We ran r2SCAN on SrMgRh₂N₂ (P4/mmm) and found that its calculated E_g is 0.00 eV.
We ran OFR2 on CoSi (Pnma) (-0.5% uniaxial strain along [010]) and found that its electronic density of states near the Fermi level (within about 0.2 eV) is 0.535 states/eV per atom, its strain energy per atom is 0.199 meV/atom and its uniaxial stress (tension positive) is -0.702 GPa.
In experiments on NbPt3 (P21/m), the volume is 15.35 Å³/atom (diffraction). We ran LDA on NbPt₃ (P4/mmm) and found that its cell volume per atom is 15.1 Å³/atom.
We ran r2SCAN-L on YZnSn2 (P4/nmm) and found that its calculated E_g is 0.00 eV.
We ran r2SCAN on PbZn₃Se₄ (R3m) and found that its calculated direct gap E_g,dir is 1.462 eV.
When rock-salt BaO (Fm-3m) (at 8 GPa) is calculated with r2SCAN, the cell volume per atom is 19.5 Å³/atom.
We ran PBEsol on Mg2Sc2Pd (I4/mmm) and found that its C33 is 71.45 GPa, its C44 is 47.54 GPa, its Poisson's ratio (Hill) is 0.268, its aggregate compressional wave velocity V_P is 5.094 km/s, its polycrystalline transverse sound velocity is 2.867 km/s and its Debye temperature from elastic constants is 345.4 K.
When Y₆Co₄NiPd (I4/mmm) (+2.4% uniaxial strain along [100], other dimensions held) is calculated with r2SCAN, the softest optical mode frequency at q = 0 (negative if unstable) is 63.22 cm-1.